Simulation summary

Within r2SCAN, Ir2 O6 Sr1 in P$\bar{3}$1m is found to have a cell volume per atom of 14.1 Å³/atom.
Within r2SCAN, double perovskite NaBa$_{2}$IO$_{6}$ is found to have a cell volume per atom of 14.5 Å³/atom.
Ga2 O7 Ti2 in P2$_{1}$/c was studied in r2SCAN, where its cell volume per atom equals 12.5 Å³/atom.
Experimentally, B2 Ga1 Li3 O6 (P-1) has a volume of 9.46 Å³/atom (diffraction). Within r2SCAN, B2 Ga1 Li3 O6 in P$\bar{1}$ is found to have a cell volume per atom of 9.7 Å³/atom.
Within r2SCAN, LuCoC2 in Amm2 is found to have a cell volume per atom of 11.3 Å³/atom.
Experiment gives Cs2AgInCl6 (Fm-3m) a volume of 28.68 Å³/atom (213 K, diffraction). cubic caesium silver indium chloride was studied in r2SCAN+rVV10, where its cell volume per atom equals 28.3 Å³/atom.
Within r2SCAN, As1 Cu1 Na2 in Cmcm is found to have a cell volume per atom of 20.7 Å³/atom.
lanthanum chromium borate (LaCr$_{3}$(BO$_{3}$)$_{4}$) in R32 was studied in r2SCAN+U, where its cell volume per atom equals 10.0 Å³/atom.
Within r2SCAN, In1 S2 Sc1 in R3m is found to have a cell volume per atom of 22.7 Å³/atom.
When As4 Rh6 Sr1 (P-6m2) is measured, the volume is 15.66 Å³/atom (diffraction). As4 Rh6 Sr1 in P$\bar{6}$m2 was studied in r2SCAN, where its cell volume per atom equals 15.8 Å³/atom.
Within r2SCAN, Ca1 N2 Sn1 in R$\bar{3}$m is found to have a cell volume per atom of 13.1 Å³/atom.
Within r2SCAN+rVV10, Ba4OBr6 in P63mc is found to have a cell volume per atom of 33.0 Å³/atom.
Within r2SCAN, Gd2 O14 S2 Te2 Zn1 in P$\bar{1}$ is found to have a cell volume per atom of 13.9 Å³/atom.
Experiment gives NaLi2PO4 (Pnma) a volume of 10.57 Å³/atom (diffraction). Within r2SCAN, NaLi2PO4 in Pnma is found to have a cell volume per atom of 10.4 Å³/atom.
La3 N1 S3 in Pnma was studied in r2SCAN, where its cell volume per atom equals 24.3 Å³/atom.
α-dimagnesium tricarbide was studied in r2SCAN, where its cell volume per atom equals 12.5 Å³/atom.